First-principles data

* BeMg4Se5 (I-4, no. 82): DFT-HSE06 computed bandgap energy 3.76 eV
* Ti2InN (R3m, no. 160): optPBE-vdW computed bandgap energy 0.00 eV; vs experiment: Ti2InN (Cr2AlC type, P63/mmc): band gap 0 eV (a metal, no gap)
* AgCuAl2S4 (I-42m), at 5 GPa: DFT-r2SCAN computed bandgap energy 2.11 eV
* BaAs2O6 (C2/c, no. 15): r2SCAN0 computed bandgap energy 5.98 eV
* RbCrSe2O8 (P-3, no. 147), 120° spiral spin structure: DFT-PBEsol computed bandgap energy 1.53 eV
* Cs2SiS3 (C2/m), +3% uniaxial strain along [100]: PBEsol+D3 computed bandgap energy 2.86 eV
* C2N2O6Se2 (C2/c, no. 15): r2SCAN+D3(BJ)-ATM computed bandgap energy 3.49 eV
* HfSe2 (Pca21, no. 29): DFT-PBEsol computed bandgap energy 0.67 eV; vs experiment: HfSe2 (CdI2-type layered hexagonal, P-3m1): band gap 1.22 eV (single crystal, 300 K, optical absorption)
* C14H16Cu2N8S4 (P-1, no. 2), external pressure of 2 GPa: r2SCAN+D3(BJ) computed bandgap energy 0.75 eV
* FeCuAl (P4/nmm, no. 129), ↑↓↑↓ spin order: SCAN+rVV10 computed bandgap energy 0.00 eV
* TiRh2Al5 (Cm, no. 8): AM05 computed bandgap energy 0.00 eV
* AlYZn2 (Fm-3m, no. 225): DFT-HSE06 computed bandgap energy 0.00 eV
* SnAs4Se7 (P-3m1, no. 164), ε_[11-20] = +1.2%, uniaxial: TASK computed bandgap energy 0.50 eV
* Nb3Zn2 (I4/mmm), on the lattice of Nb3Au2: DFT-HSE06 computed bandgap energy 0.00 eV
* tetragonal SrSnO3 (I4/mcm): LMBJ computed bandgap energy 3.62 eV; vs experiment: SrSnO3 (Pnma): optical gap 3.88 eV (298 K, direct allowed transition, undoped, UV-visible absorption)
* HfCrRuAl (F-43m, no. 216), (111)-plane biaxial strain: +1.6%: r2SCANh computed bandgap energy 0.44 eV